{"compound": "LaKSe2", "space_group": "R-3m", "method": "PET-OMat-S (machine-learned potential)", "remark": "without LO-TO splitting", "top zone-centre optical mode [cm-1]": 163}
{"compound": "FeAsTe", "space_group": "P21/c", "system": "-1% uniaxial strain along [010]", "method": "DFT (PBEsol)", "remark": "without LO-TO splitting", "top zone-centre optical mode [cm-1]": 337}
{"compound": "TiNbSi2", "space_group": "C2/m", "method": "DFT (PBEsol)", "remark": "without LO-TO splitting", "top zone-centre optical mode [cm-1]": 402}
{"compound": "Pb3CGe2", "space_group": "I-4m2", "method": "hybrid DFT (HSE06)", "remark": "without LO-TO splitting", "top zone-centre optical mode [cm-1]": 418}
{"compound": "TaRu2Ag", "space_group": "I-4m2", "method": "MACE-MPA-0 (machine-learned potential)", "remark": "without LO-TO splitting", "top zone-centre optical mode [cm-1]": 195}
{"compound": "B3 beryllium selenide", "system": "+2.4% biaxial strain in the (111) plane", "method": "SevenNet-l3i5 (machine-learned potential)", "remark": "without LO-TO splitting", "top zone-centre optical mode [cm-1]": 465, "measured": "BeSe (F-43m): highest zone-centre phonon = 501 cm⁻¹ (film, Raman scattering)"}
{"compound": "In4NP3", "space_group": "P3m1", "method": "DFT (r2SCAN)", "remark": "without LO-TO splitting", "top zone-centre optical mode [cm-1]": 510}
{"compound": "sodium zinc arsenate (NaZnAsO4)", "space_group": "I-4", "method": "DFT (r2SCAN)", "remark": "without LO-TO splitting", "top zone-centre optical mode [cm-1]": 839}
{"compound": "AlRbCs2Cl6", "space_group": "Fm-3m", "method": "DFT (r2SCAN)", "remark": "without LO-TO splitting", "top zone-centre optical mode [cm-1]": 340}
{"compound": "cubic yttrium oxyfluoride", "space_group": "F-43m", "method": "DFT (PBEsol)", "remark": "without LO-TO splitting", "top zone-centre optical mode [cm-1]": 429}
{"compound": "ZnCdMnO3", "space_group": "P-3m1", "system": "on the lattice of MgCdZnO3", "method": "SevenNet-l3i5 (machine-learned potential)", "remark": "without LO-TO splitting", "top zone-centre optical mode [cm-1]": 482}
{"compound": "ordered Zr1.5Ti0.5BiP", "space_group": "P3m1", "method": "DFT (r2SCAN)", "remark": "without LO-TO splitting", "top zone-centre optical mode [cm-1]": 376}
{"compound": "silver aluminium sulfide (AgAlS2)", "space_group": "P4_2/m", "method": "DFT (PBEsol)", "remark": "without LO-TO splitting", "top zone-centre optical mode [cm-1]": 505}
{"compound": "BiTlAg2Cl6", "space_group": "R3", "system": "+3% biaxial strain in the (0001) plane", "method": "DFT (r2SCAN)", "remark": "without LO-TO splitting", "top zone-centre optical mode [cm-1]": 251}
{"compound": "Ag2Y2Te", "space_group": "P-6m2", "system": "on the lattice of Y2Cu2Te", "method": "hybrid DFT (HSE06)", "remark": "without LO-TO splitting", "top zone-centre optical mode [cm-1]": 313}
{"compound": "chalcopyrite ZnSnAs2", "space_group": "I-42d", "system": "-1% biaxial strain in the (001) plane", "method": "DFT (r2SCAN)", "remark": "without LO-TO splitting", "top zone-centre optical mode [cm-1]": 241}
{"compound": "MgSr5S6", "space_group": "C2/m", "system": "+2.4% uniaxial strain along [010], other dimensions held", "method": "hybrid DFT (HSE06)", "remark": "without LO-TO splitting", "top zone-centre optical mode [cm-1]": 258}
{"compound": "La3Si2N3O4", "space_group": "I-4m2", "method": "DFT (PBEsol)", "remark": "without LO-TO splitting", "top zone-centre optical mode [cm-1]": 954}
{"compound": "Ni8CrV", "space_group": "P4/m", "system": "-1.2% biaxial strain in the (001) plane", "method": "DFT (PBEsol)", "remark": "without LO-TO splitting", "top zone-centre optical mode [cm-1]": 290}
{"compound": "ordered In0.6Al0.4P0.4Sb0.6", "space_group": "R3m", "system": "on the lattice of In3Ga2P2Sb3", "method": "DFT (r2SCAN)", "remark": "without LO-TO splitting", "top zone-centre optical mode [cm-1]": 344}
{"compound": "InZnCu", "space_group": "F-43m", "system": "on the lattice of PtZnIn", "method": "DFT (r2SCAN)", "remark": "without LO-TO splitting", "top zone-centre optical mode [cm-1]": 151}
{"compound": "Al6HfY", "space_group": "P-6m2", "method": "DFT (PBEsol)", "remark": "without LO-TO splitting", "top zone-centre optical mode [cm-1]": 329}
{"compound": "ordered GaP0.8Sb0.2", "space_group": "Cm", "system": "on the lattice of Ga5As4Sb", "method": "DFT (PBEsol)", "remark": "without LO-TO splitting", "top zone-centre optical mode [cm-1]": 328}
{"compound": "CrSeTe", "space_group": "P3m1", "method": "rVV10", "remark": "without LO-TO splitting", "top zone-centre optical mode [cm-1]": 235}